DFT results

LaYO3 (P-3m1), +3.6% biaxial strain in the (0001) plane, other dimensions held; HSE06@PBE; calculated electronic band gap 5.55 eV
trigonal AsCdClHg (P3m1), cell parameters taken from CdHgPCl; PBE; calculated electronic band gap 0.00 eV
orthorhombic CdGeO2 (Pnma); HSE06@PBE; calculated electronic band gap 2.61 eV
trigonal Al2C2Hf3Ti (P3m1); r2SCAN+rVV10; calculated electronic band gap 0.00 eV
In3P2As (Cc), -1% uniaxial strain along [001]; PBE0@PBE; calculated electronic band gap 1.59 eV
monoclinic PtS4Sn (C2/m); GW (G0W0@PBE); calculated electronic band gap 1.38 eV
B2 MnPt (Pm-3m); PBEsol (remark: not the ground state); calculated electronic band gap 0.00 eV; vs measured: MnPt (P4/mmm): band gap = 0 eV (metallic, no gap)
trigonal Co2Ni3Pd (P3m1), biaxial ε∥ = -4.5%, (0001) plane; revTPSS; calculated electronic band gap 0.00 eV
tetragonal AsIn2P (P-4m2), biaxial ε∥ = -1%, (100) plane; B3PW91; calculated electronic band gap 1.28 eV
Se2Ti, atomically thin sheet, cell parameters taken from GeSe2; PBE+SOC; calculated electronic band gap 0.00 eV
Sc2SeTe2, sheet; PBE; calculated electronic band gap 0.72 eV
cubic Be4SeTe3 (P-43m); PBE0; calculated electronic band gap 3.40 eV
rhombohedral AgAuCl2 (R3m); HSE06@PBE; calculated electronic band gap 1.12 eV
SnSi2O6 (C2), on the lattice of Si2GeO6; PBE; calculated electronic band gap 3.30 eV
monoclinic Mo2Si8TiZr (Pm); PBEsol; calculated electronic band gap 0.00 eV
dolomite-type B2BaO6Ti; PBEsol; calculated electronic band gap 2.56 eV
hexagonal O2Si (P6222), biaxial ε∥ = +3%, (0001) plane; PBE; calculated electronic band gap 5.51 eV; vs measured: unstrained O2Si (phase not stated): band gap = 9.0 eV (indirect)
LaScO3 (P3m1); B3LYP; calculated electronic band gap 5.48 eV; vs measured: LaScO3 (Pnma): band gap = 6.0 eV (onset of optical conductivity)
trigonal Te (P3221), +1.2% uniaxial strain along [0001]; r2SCAN+rVV10; calculated electronic band gap 0.21 eV; vs measured: unstrained Te (P3121): band gap = 0.34 eV (crystalline Te)
tetragonal NbP (I41md), -1% axial strain in the [110] direction; HSE06 (remark: doubtful: the step to a band edge, which was taken from another method's bands, may not hold here); calculated electronic band gap 0.00 eV; vs measured: unstrained NbP (non-centrosymmetric tetragonal, I41md): band gap = 0 eV (metallic, no gap)
monoclinic Cd2Mg (C2/m); PBEsol; calculated electronic band gap 0.00 eV
monoclinic MnO3P (C2/m); HSE06; calculated electronic band gap 4.51 eV
monoclinic Mg2O5Zn3 (Cm); PBEsol+D3(BJ); calculated electronic band gap 1.63 eV; vs measured: Zn0.6Mg0.4O (alloy, wurtzite, P63mc): optical gap = 4.35 eV (film, 298 K, direct-gap plot, excitonic edge, barrier layer, optical transmittance)
monoclinic AuBi2PdSn6 (P2), biaxial ε∥ = -1.2%, (100) plane; rev-vdW-DF2; calculated electronic band gap 0.00 eV
orthorhombic Br2Pb (Cmce), +3% biaxial strain parallel to (001), zero out-of-plane strain; PBE0@PBE; calculated electronic band gap 4.02 eV; vs measured: unstrained Br2Pb (Pnma): optical gap = 3.97 eV (8 K, polarized reflectance)
monoclinic Ge2HfO8Zr (P2), biaxial ε∥ = +0.5%, (100) plane; WC; calculated electronic band gap 3.54 eV
orthorhombic BeBrI (Ima2); optB86b-vdW; calculated electronic band gap 4.48 eV
monoclinic AlAs2Ga (Cm); PBE0@PBE; calculated electronic band gap 2.30 eV
RbBa4Sb3O (I4/mcm); HSEsol; calculated electronic band gap 1.56 eV
rhombohedral MoSTe (R3m), -2.4% biaxial strain parallel to (0001), zero out-of-plane strain; HSE06@PBE; calculated electronic band gap 0.91 eV
Cs3CdBr5 (I4/mcm), on the lattice of Cs3ZnBr5; r²SCAN; calculated electronic band gap 3.68 eV
tetragonal Ba3Sn2 (P43212); HSE06; calculated electronic band gap 0.85 eV